DFT results

Task: estimate the HSE06 hybrid DFT result for V2CO (space group P63/mmc) (+1.2% shear strain between [0001] and [1-100]).
Answer: density of states within about 0.2 eV of the Fermi energy 0.333 states/eV per atom, energy relative to the unstrained structure 0.375 meV/atom and stress in shear 1.124 GPa

Task: estimate the DFT (PBEsol) result for NbIr<sub>2</sub>Ni (space group Cmcm).
Answer: density of states within about 0.2 eV of the Fermi energy 0.864 states/eV per atom

Task: estimate the AM05 result for Ti (space group R-3m) (+1.6% uniaxial strain along [1-100]).
Answer: density of states within about 0.2 eV of the Fermi energy 1.296 states/eV per atom and ⟨v<sub>F</sub>⟩ 2.681 10⁵ m/s

Q: What does r2SCAN meta-GGA give for SrCa<sub>3</sub>Ni<sub>4</sub> (space group P3m1)?
A: The density of states within about 0.2 eV of the Fermi energy is 0.640 states/eV per atom, the spin polarisation near the Fermi level is 17.77 %, the G<sub>H</sub> is 14.37 GPa, the VRH-averaged elastic modulus E is 37.43 GPa, the elastic stiffness constant C<sub>11</sub> is 79.59 GPa and the elastic stiffness constant C<sub>12</sub> is 27.56 GPa.

Q: What does DFT (PBEsol) give for YFeGe (space group P4/nmm)?
A: The density of states within about 0.2 eV of the Fermi energy is 1.029 states/eV per atom.

Task: estimate the r2SCAN meta-GGA result for CoPtCuAl<sub>5</sub> (space group P4mm).
Answer: density of states within about 0.2 eV of the Fermi energy 0.323 states/eV per atom, spin polarisation near the Fermi level 10.89 % and largest atomic spin magnetic moment 0.845 μB

Task: estimate the MS2 result for HfTi<sub>3</sub>C<sub>2</sub>N<sub>2</sub> (space group Pmmm).
Answer: density of states within about 0.2 eV of the Fermi energy 0.272 states/eV per atom

Q: What does DFT (PBEsol) give for KErO<sub>2</sub> (space group R-3m) (ε_[0001] = +1.6%, uniaxial) (remark: doubtful: the run may have ended in a false, metastable or unconverged electronic or spin state)?
A: The density of states within about 0.2 eV of the Fermi energy is 1.727 states/eV per atom, the ⟨v<sub>F</sub>⟩ is 0.270 10⁵ m/s and the spin polarisation near the Fermi level is -100 %.

Task: estimate the r²SCAN+rVV10 result for Pd<sub>6</sub>SbTe<sub>2</sub> (space group I4mm) (-0.5% isotropic strain within the (001) plane).
Answer: density of states within about 0.2 eV of the Fermi energy 0.531 states/eV per atom, energy relative to the unstrained structure 0.581 meV/atom and mean in-plane stress (negative in compression) -0.519 GPa

Task: estimate the vdW-DF-cx result for ε-Au<sub>3</sub>In.
Answer: density of states within about 0.2 eV of the Fermi energy 0.304 states/eV per atom

Q: What does HSEsol give for Bi-IV (-3% [010] uniaxial strain, lateral dimensions fixed)?
A: The density of states within about 0.2 eV of the Fermi energy is 0.475 states/eV per atom and the stress along the uniaxial loading direction (positive for tension) is -2.812 GPa.

Task: estimate the DFT (PBEsol) result for NiAs-type AuSn (+2% biaxial strain parallel to (0001), zero out-of-plane strain).
Answer: density of states within about 0.2 eV of the Fermi energy 0.337 states/eV per atom, ⟨v<sub>F</sub>⟩ 11.37 10⁵ m/s, energy relative to the unstrained structure 9.915 meV/atom and mean in-plane stress (negative in compression) 3.569 GPa

Task: estimate the r2SCAN meta-GGA result for Lu<sub>2</sub>AlSi<sub>2</sub> (space group Immm).
Answer: density of states within about 0.2 eV of the Fermi energy 0.418 states/eV per atom

Q: What does AM05 give for CrV2ZnN (space group P4/mmm)?
A: The density of states within about 0.2 eV of the Fermi energy is 1.212 states/eV per atom and the spin polarisation near the Fermi level is -3.99 %.

Task: estimate the HSE06 hybrid DFT result for RuGe (space group Pnma).
Answer: density of states within about 0.2 eV of the Fermi energy 0.453 states/eV per atom

Q: What does mBEEF give for Mg<sub>4</sub>Pd<sub>2</sub>GaAl (space group P-6m2)?
A: The density of states within about 0.2 eV of the Fermi energy is 0.311 states/eV per atom.

Q: What does MS-PBEl give for MnCo<sub>2</sub>Ge (space group Fm-3m) (+3% isotropic strain within the (001) plane)?
A: The density of states within about 0.2 eV of the Fermi energy is 0.352 states/eV per atom, the ⟨v<sub>F</sub>⟩ is 4.682 10⁵ m/s, the spin polarisation near the Fermi level is 93.06 %, the largest atomic spin magnetic moment is 3.172 μB, the energy relative to the unstrained structure is 16.45 meV/atom and the mean in-plane stress (negative in compression) is 8.000 GPa.
When unstrained MnCo2Ge (Fm-3m) is measured, the ordered moment is 3.25 μB (for Mn, XMCD).

Task: estimate the DFT (PBEsol) result for Nb6MoPd (space group I4/mmm).
Answer: density of states within about 0.2 eV of the Fermi energy 0.775 states/eV per atom

Q: What does r²SCAN+rVV10 give for Ca2NiN2 (space group C2/m) (+0.5% uniaxial strain along [010])?
A: The density of states within about 0.2 eV of the Fermi energy is 0.252 states/eV per atom, the energy relative to the unstrained structure is 0.216 meV/atom and the stress along the uniaxial loading direction (positive for tension) is 0.947 GPa.

Task: estimate the DFT (PBEsol) result for TiTa<sub>4</sub>Mo (space group F-43m).
Answer: density of states within about 0.2 eV of the Fermi energy 1.267 states/eV per atom, G<sub>H</sub> 54.96 GPa, VRH-averaged elastic modulus E 150.2 GPa, elastic stiffness constant C<sub>11</sub> 259.1 GPa, elastic stiffness constant C<sub>12</sub> 152.6 GPa and elastic stiffness constant C<sub>44</sub> 56.13 GPa

Q: What does r2SCAN meta-GGA give for TiSe<sub>2</sub> (space group R3m) (at a pressure of 0.5 GPa)?
A: The density of states within about 0.2 eV of the Fermi energy is 0.537 states/eV per atom and the ⟨v<sub>F</sub>⟩ is 1.446 10⁵ m/s.

Task: estimate the DFT-LDA result for NiCu<sub>2</sub> (space group P-3m1).
Answer: density of states within about 0.2 eV of the Fermi energy 0.603 states/eV per atom and ⟨v<sub>F</sub>⟩ 4.735 10⁵ m/s

Task: estimate the HSEsol result for HfCdGa<sub>2</sub> (space group P4/mmm) (same cell size and shape as HfZnGa<sub>2</sub>).
Answer: density of states within about 0.2 eV of the Fermi energy 0.224 states/eV per atom and ⟨v<sub>F</sub>⟩ 10.08 10⁵ m/s

Q: What does DFT (PBEsol) give for CuZr (space group Pm-3m) (ε_[111] = +4.5%, uniaxial)?
A: The density of states within about 0.2 eV of the Fermi energy is 1.381 states/eV per atom, the ⟨v<sub>F</sub>⟩ is 2.972 10⁵ m/s, the energy relative to the unstrained structure is 11.07 meV/atom and the stress along the uniaxial loading direction (positive for tension) is 4.614 GPa.

Task: estimate the HSE06 hybrid DFT result for HfTaNbWC<sub>4</sub> (space group Cm).
Answer: density of states within about 0.2 eV of the Fermi energy 0.242 states/eV per atom

Task: estimate the DFT (PBEsol) result for BaMgZn<sub>2</sub> (space group R3m) (ε_[0001] = +2%, uniaxial).
Answer: density of states within about 0.2 eV of the Fermi energy 0.750 states/eV per atom, ⟨v<sub>F</sub>⟩ 3.991 10⁵ m/s, energy relative to the unstrained structure 1.270 meV/atom and stress along the uniaxial loading direction (positive for tension) 0.752 GPa

Q: What does r²SCAN+rVV10 give for HfPd (space group P4/nmm) (-1.5% isotropic strain within the (110) plane)?
A: The density of states within about 0.2 eV of the Fermi energy is 0.750 states/eV per atom and the ⟨v<sub>F</sub>⟩ is 2.883 10⁵ m/s.

Task: estimate the r²SCAN+SOC result for Ag2TcFCl5 (space group I4mm).
Answer: density of states within about 0.2 eV of the Fermi energy 0.831 states/eV per atom

Q: What does SCAN+rVV10 give for Ta<sub>4</sub>N<sub>5</sub> (space group I4/m) (ε_[100] = -1.5%, uniaxial)?
A: The density of states within about 0.2 eV of the Fermi energy is 0.159 states/eV per atom.

Task: estimate the DFT-LDA result for Ir<sub>2</sub>Pt<sub>7</sub> (space group P-31m).
Answer: density of states within about 0.2 eV of the Fermi energy 1.628 states/eV per atom

Task: estimate the DFT-LDA result for Cd<sub>3</sub>HgS<sub>3</sub>Se (space group P4/mmm).
Answer: density of states within about 0.2 eV of the Fermi energy 0.170 states/eV per atom

Q: What does r2SCAN meta-GGA give for AuAgIn2 (space group P3m1) (at 2 GPa)?
A: The density of states within about 0.2 eV of the Fermi energy is 0.324 states/eV per atom.